Calculated properties

Q: What does DFT-PBEsol give for Mg2 S1 Se1 (space group P4/mmm) (remark: without LO-TO splitting)?
A: The maximum zone-center phonon frequency (no LO-TO splitting) is 265 cm^-1.

Task: estimate the rigid-ion Morse (force field) result for O4 Si1 Ti1 (space group Cc) (remark: without LO-TO splitting).
Answer: maximum zone-center phonon frequency (no LO-TO splitting) 1019 cm^-1

Task: estimate the DFT (r2SCAN) result for WO3 (space group P4/nmm) (remark: without LO-TO splitting).
Answer: maximum zone-center phonon frequency (no LO-TO splitting) 1056 cm^-1

Q: What does PW91 give for a free-standing 2D crystal of Ge1 Se1 (remark: without LO-TO splitting)?
A: The maximum zone-center phonon frequency (no LO-TO splitting) is 223 cm^-1.

Task: estimate the SevenNet-0 (machine-learned potential) result for zinc-blende GaBi (remark: without LO-TO splitting).
Answer: maximum zone-center phonon frequency (no LO-TO splitting) 152 cm^-1

Task: estimate the MACE-MPA-0+D3(BJ) (machine-learned potential) result for HfSi5N8 (space group R-3m) (remark: without LO-TO splitting).
Answer: maximum zone-center phonon frequency (no LO-TO splitting) 952 cm^-1

Task: estimate the PET-OMat-S (machine-learned potential) result for Mg3 S1 Se1 Te1 (space group P3m1) (remark: without LO-TO splitting).
Answer: maximum zone-center phonon frequency (no LO-TO splitting) 342 cm^-1

Experimentally, WSi2 (I4/mmm) has a highest zone-centre phonon of 450 cm⁻¹ (film, Raman scattering).
Task: estimate the PET-OMat-S (machine-learned potential) result for beta-WSi2 (biaxially strained by -3.6% in the (0001) plane, cell otherwise fixed) (remark: without LO-TO splitting).
Answer: maximum zone-center phonon frequency (no LO-TO splitting) 456 cm^-1

Q: What does MACE-MPA-0 (machine-learned potential) give for Ag4 Br5 Na1 (space group C2/m) (remark: without LO-TO splitting)?
A: The maximum zone-center phonon frequency (no LO-TO splitting) is 143 cm^-1.

Q: What does DFT (r2SCAN) give for C2 Mo1 Si1 (space group P3m1) ((10-10)-plane biaxial strain: +2%) (remark: without LO-TO splitting)?
A: The maximum zone-center phonon frequency (no LO-TO splitting) is 769 cm^-1.

Task: estimate the BLYP result for Pb1 S1 Se1 Zn1 (space group R3m) (remark: without LO-TO splitting).
Answer: maximum zone-center phonon frequency (no LO-TO splitting) 298 cm^-1

Task: estimate the DFT-PBE result for Sr2HfSnO6 (space group I4/m) (remark: without LO-TO splitting).
Answer: maximum zone-center phonon frequency (no LO-TO splitting) 766 cm^-1

Q: What does MACE-MPA-0 (machine-learned potential) give for Cd3 Mg1 O6 Zn2 (space group P31m) (uniaxially strained by -1% along [11-20]) (remark: without LO-TO splitting)?
A: The maximum zone-center phonon frequency (no LO-TO splitting) is 526 cm^-1.

Measurements on Sn (diamond cubic (alpha-Sn), Fd-3m) find a highest zone-centre phonon of 198 cm⁻¹ (film, 300 K, Raman spectroscopy).
Q: What does DFT-PBE give for alpha-Sn (remark: without LO-TO splitting)?
A: The maximum zone-center phonon frequency (no LO-TO splitting) is 174 cm^-1.

Q: What does MACE-MPA-0 (machine-learned potential) give for O6 Sn1 Sr2 Zr1 (space group I4/m) (remark: without LO-TO splitting)?
A: The maximum zone-center phonon frequency (no LO-TO splitting) is 727 cm^-1.

Q: What does SevenNet-0 (machine-learned potential) give for C2 Hf1 Si1 (space group P6_3mc) (remark: without LO-TO splitting)?
A: The maximum zone-center phonon frequency (no LO-TO splitting) is 795 cm^-1.